| Crystal | Symmetry | System | Functional | Remark | Result | experimental value |
|---|---|---|---|---|---|---|
| TaNb6N7 | P-6m2 | +1.2% biaxial strain in the (0001) plane | DFT (PBE) | - | out-of-plane strain ε⊥ for the (0001) orientation -0.394 % | - |
| NbW | #221 | - | r2SCAN meta-GGA | - | bulk modulus B 244 GPa | - |
| HfCoNiSi2 | #119 | uniaxially strained by +3% along [001] | DFT (PBE) | - | magnetization M 0.11 Bohr magnetons per atom | - |
| SrFe2Bi2 | Pm | - | DFT (PBE) | - | average volume per atom 24.9 Å3/atom | - |
| anti-CdCl2-type cesium monoxide | - | - | r2SCAN meta-GGA | - | static relative permittivity 11.2 | - |
| rutile TiO2 | P42/mnm | +1.5% shear strain between [001] and [100] | DFT (PBE) | - | hole effective mass (harmonic mean over directions) 3.407 m_0; strain energy 0.863 meV/atom; shear stress 1.728 GPa | unstrained TiO2 (anatase, I41/amd): hole mass = 0.8 m_e (298 K) |
| TiNbSi4 | #22 | +1% isotropic strain within the (100) plane | MACE-MPA-0 (machine-learned potential) | - | strain energy 3.625 meV/atom; average in-plane stress (σxx + σyy)/2 (tensile > 0) 3.920 GPa | - |
| alpha-quartz silicon(IV) oxide | #154 | +1% isotropic strain within the (0001) plane | PBEsol+D3(BJ)-ATM | - | softest optical mode frequency at q = 0 (negative if unstable) 123.3 cm^-1; orientationally averaged electronic relative permittivity εr,∞ 2.521; directionally averaged long-wavelength refractive index 1.588; optical anisotropy Δn (ne − no) 0.008 | unstrained SiO2 (quartz, P3121): refractive index = 1.553 (at 589.3 nm, 293 K), size of the birefringence = 0.0091 (single crystal, at 600 nm); unstrained SiO2 (α-quartz, P3121): electronic permittivity = 2.4 |
| tr6-calcium digermanide | - | - | DFT (PBEsol) | - | density of states at the Fermi level 0.155 states/eV per atom | - |
| Zn4SSe2Te | Fmm2 | - | GLLB-SC | - | computed bandgap energy 2.12 eV | - |
| In2GaAl3N6 | #8 | uniaxially strained by -2.4% along [100] | PET-MAD-S 1.6+D3(BJ) (machine-learned potential) | - | average volume per atom 11.9 Å3/atom | - |
| Cs2YAsSe | P-6m2 | - | SevenNet-l3i5+D3(BJ) (machine-learned potential) | - | elastic stiffness constant C11 39.07 GPa; elastic stiffness constant C12 38.99 GPa; elastic stiffness constant C13 4.81 GPa; elastic stiffness constant C33 12.90 GPa; elastic stiffness constant C44 2.26 GPa | - |
| TaNbN2 | #123 | - | DFT (PBE) | doubtful: it includes the strain energy of another functional's geometry | E_form -0.92 eV/atom | - |
| MnPdGe | #189 | FM | r2SCAN meta-GGA | - | average volume per atom 15.4 Å3/atom | MnPdGe (P-62m): volume = 15.17 Å³/atom (diffraction) |
| MgCdZn2Te4 | Pm | -1.5% biaxial strain in the (001) plane | DFT (PBE) | - | average volume per atom 31.7 Å3/atom | - |
| NiAs-type CrSb | P63/mmc | no spin | DFT-LDA | - | density of states N(E) averaged over approximately EF ± 0.4 eV 1.234 states/eV per atom | - |
| Ba2Ru2N3F3 | #42 | uniaxially strained by +1.6% along [100] | DFT (PBE) | - | average Poisson strain -0.682 % | - |
| PbSi4Ge5 | #119 | - | DFT (PBE) | - | E_form 0.12 eV/atom | - |
| Y2TaNbO8 | C222 | +2.4% uniaxial strain along [001] | DFT (PBE) | doubtful | hole effective mass (harmonic mean over directions) 2.876 m_0 | - |
| Ni8GeSi7 | #6 | -3% isotropic strain within the (100) plane | r2SCAN meta-GGA | - | maximum distance from Ni to its first-shell neighbors 2.867 angstrom; out-of-plane strain ε⊥ for the (100) orientation 2.982 % | - |
| Ni2TlF6 | #136 | - | PBE+U | - | maximum local spin moment 1.840 μ_B | - |
| monoclinic GaAlO3 | - | uniaxially strained by +3% along [010] | DFT (PBEsol) | - | me* 0.29 m_0 | - |
| ScGe2SbS5 | P3m1 | -1% biaxial strain in the (0001) plane | rev-vdW-DF2 | - | strain energy 1.780 meV/atom; average in-plane stress (σxx + σyy)/2 (tensile > 0) -1.245 GPa | - |
| CrS2 | - | sheet | HSE06 hybrid DFT | - | computed bandgap energy 0.00 eV | - |